Calculated properties

Calculations on GeS2 (P42/nmc) (+2% uniaxial strain along [001]) with r2SCAN+D3(BJ) yield a calculated E_g (direct) of 1.813 eV. Calculations on chalcopyrite copper aluminum sulfide with r²SCAN yield a calculated E_g (direct) of 2.296 eV. Experimentally, CuAlS2 (I-42d) has a band gap of 3.49 eV (chalcopyrite, 300 K, direct, electroreflectance). Calculations on monoclinic ordered Hf₀.₂₅Ti₀.₇₅O₂ (C2/m) with HSE06 yield a calculated E_g (direct) of 3.456 eV. Calculations on orthorhombic C₁₂H₈O₄S₄ (C222₁) with HSE06+D3(BJ) yield a calculated E_g (direct) of 2.601 eV. Calculations on hexagonal C₃N₈Si₃ (P6̄) with HSE06 yield a calculated E_g (direct) of 4.003 eV. Calculations on monoclinic arsenic monoselenide (P2₁/c) (at 6 GPa) with ωB97X yield a calculated E_g (direct) of 6.006 eV. With mBEEF, we obtain for tetragonal beryllia (P4₂/mnm) a calculated E_g (direct) of 8.470 eV. Experiment gives BeO (wurtzite, P63mc) a band gap of 10.6 eV. Calculations on monoclinic sodium gold sulfide (NaAuS₂) (C2/m) with r²SCAN yield a calculated E_g (direct) of 1.268 eV. Calculations on B6NP5 (Pmm2) (+3% biaxial strain in the (001) plane) with r²SCAN yield a calculated E_g (direct) of 1.082 eV. Calculations on C2H12Ga2N2 (P21/c) with HSE06+D3(BJ) yield a calculated E_g (direct) of 6.078 eV. Calculations on monoclinic tantalum tin oxide (Ta₂SnO₆) (C2/m) (-2.4% biaxial strain in the (001) plane) with DD-RSH-CAM yield a calculated E_g (direct) of 4.222 eV. With DD-PBE0, we obtain for orthorhombic AsCaMgPSr (Cmc2₁) (+3.6% biaxial strain in the (100) plane, other dimensions held) a calculated E_g (direct) of 1.806 eV. Calculations on tetragonal niobium vanadium oxide (NbVO₅) (P4/nmm) with rSCAN yield a calculated E_g (direct) of 2.049 eV. Calculations on tetragonal Cl₂I₂K₂Mg (I4/mmm) (at 1.5 GPa) with GW (G₀W₀@PBEsol) yield a calculated E_g (direct) of 6.101 eV and a median of the optical transition energies of 10.47 eV. Calculations on orthorhombic indium oxybromide (Pmmn) (on the lattice of TlOBr) with GW (G₀W₀@PBEsol) yield a calculated E_g (direct) of 3.524 eV. Calculations on orthorhombic lanthanum niobium oxide (La₃NbO₇) (Cmcm) with HSE06 yield a calculated E_g (direct) of 4.464 eV and a harmonic average of the effective mass of holes over crystal directions of 1.970 mₑ. With RS-DDH, we obtain for monoclinic C₁₀H₂₄N₂O₄ (C2/m) a calculated E_g (direct) of 7.792 eV. With GW (G₀W₀@PBE), we obtain for 1T-tin(IV) selenide (P3̄m1) a calculated E_g (direct) of 1.773 eV. In the lab, it shows a smallest direct gap of 1.97 eV (CdI2 type, single crystal, 77 K, allowed direct transitions, optical absorption edge). Calculations on In4S2Se3Te (Pm) (at 1.5 GPa) with HSE06+D3(BJ) yield a calculated E_g (direct) of 0.962 eV and a median of the optical transition energies of 4.877 eV. Calculations on Cs4CdSc2Cl12 (R-3m) (+2.25% shear strain between [11-20] and [1-100]) with MS0 yield a calculated E_g (direct) of 4.216 eV. Calculations on cubic intermetallic LiNbFeSn (F4̄3m) (-0.5% biaxial strain in the (001) plane) with WC yield a calculated E_g (direct) of 1.243 eV. Calculations on Mg2Pb3Se3S2 (Imm2) (-1.5% uniaxial strain along [100]) with OFR2 yield a calculated E_g (direct) of 0.999 eV. With B1WC, we obtain for trigonal beryllium selenide (P3̄m1) a calculated E_g (direct) of 5.112 eV. Experimentally, BeSe (zincblende, F-43m) has a smallest direct gap of 5.5 eV (direct gap at zone centre). With HSE06, we obtain for Fr4NaAg3S4 (C2/m) (at 1 GPa) a calculated E_g (direct) of 2.927 eV. With HSE06, we obtain for Ga4B3As7 (R3m) (-1% biaxial strain in the (0001) plane) a calculated E_g (direct) of 1.147 eV, a strain-induced change in total energy of 2.477 meV per atom and a mean biaxial stress (tension positive) of -2.150 GPa. With evGW@r2SCAN, we obtain for antifluorite rubidium monoxide (Fm3̄m) (at 0.5 GPa) a calculated E_g (direct) of 4.359 eV. Calculations on half-Heusler titanium nickel tin with HSE06 yield a calculated E_g (direct) of 1.580 eV. Calculations on rhombohedral rubidium fluoride (R3m) with HSE06 yield a calculated E_g (direct) of 7.427 eV. In the lab, RbF (Fm-3m) shows a band gap of 10.4 eV. With rev-vdW-DF2, we obtain for cubic cesium auride (Pm3̄m) (at 8 GPa) a calculated E_g (direct) of 0.587 eV. With HSE06, we obtain for rhombohedral lead cadmium tin sulfide (Pb₂CdSn₂S₅) (R3̄m) a calculated E_g (direct) of 0.654 eV. With HSE06+D3(BJ), we obtain for rhombohedral ordered Hf₀.₇₅Ti₀.₂₅Se₂ (R3̄m) a calculated E_g (direct) of 0.700 eV. Calculations on monoclinic niobium(V) oxide (C2/m) (+1.12% shear strain between [100] and [010]) with HSE06 yield a calculated E_g (direct) of 4.284 eV, a harmonic average of the effective mass of holes over crystal directions of 1.180 mₑ, a strain-induced change in total energy of 0.259 meV per atom and a stress in shear of 0.429 GPa. As measured, unstrained Nb2O5 (orthorhombic, Pbam) has a band gap of 3.5 eV.